We ran rigid-ion Morse (force field) on MgZnO2 (space group R-3m) (+1.5% biaxial strain in the (0001) plane) and found that its energy difference ΔE with respect to the unstrained lattice is 4.618 meV atom⁻¹ and its mean biaxial stress (tension positive) is 5.189 GPa.

We ran GGA-PBEsol on InGa4P5 (space group #160) (at 1 GPa) and found that its relative volume variation is -1.209 %.

When Sb2Te3 (space group #166) is calculated with RPBE, the calculated band gap Eg is 0.00 eV. Experiment gives Sb2Te3 (R-3m) a band gap of 0.3 eV (rhombohedral).

When AlB5N6 (space group #189) is calculated with LDA, the electron effective mass is 0.95 m0.

When Sr3SbCl3 (space group #221) is calculated with GGA-PBEsol, the mean atomic volume is 34.2 Å^3/atom.

We ran GGA-PBE on an isolated sheet of BiCl3 and found that its electron affinity is 4.44 eV.

When NaLiTa2O4 (space group #164) is calculated with PET-MAD-S 1.6 (machine-learned potential), the c44 is 71.44 GPa, the ν_VRH is 0.206, the aggregate compressional wave velocity VP is 5.561 km s⁻¹, the S-wave velocity of the polycrystalline material is 3.384 km s⁻¹ and the elastic Debye temperature θD is 513.7 K.

When ZnCdW2O6 (space group #155) (-4.5% biaxial strain in the (0001) plane) is calculated with GGA-PBEsol, the strain along the (0001) plane normal is 11.34 %.

We ran HSE06@PBE on Li2PbMgP2O8 (space group #147) (+1.6% uniaxial strain along [11-20], other dimensions held) and found that its calculated band gap Eg is 6.35 eV.

We ran GGA-PBEsol on monoclinic AlGaO3 and found that its average distance from the Al site to its 6 nearest neighbors is 2.185 Å.

When ZrTiO4 (space group #119) is calculated with rigid-ion Morse (force field), the mean atomic volume is 12.9 Å^3/atom.

We ran GGA-PBEsol on CaMg (space group #221) and found that its volumetric mass density is 1.766 g/cm3, its average nearest-neighbor distance is 3.400 Å, its a is 3.926 Å and its average distance from the Mg site to its 10 nearest neighbors is 3.505 Å.

We ran rSCAN on Tl3AsSe3 (space group #160) and found that its calculated band gap Eg is 0.98 eV. In the lab, Tl3AsSe3 (R3m) shows a band gap of 1.3 eV.

When Ta3Ru5B2 (space group #127) (-1.2% uniaxial strain along [110]) is calculated with GGA-PBE (remark: doubtful: the k-mesh, or the interpolation on it, may be too coarse), the mean atomic volume is 13.3 Å^3/atom.

When MnSeTe (space group #14) (+2.4% uniaxial strain along [001]) is calculated with GGA-PBEsol (remark: doubtful), the energy difference ΔE with respect to the unstrained lattice is 4.711 meV atom⁻¹.

When Se (space group C2/m) (at 1.5 GPa) is calculated with LDA, the mean atomic volume is 21.8 Å^3/atom. Measurements on Se (P21/c) at ambient pressure find a volume of 30.28 Å³/atom (diffraction).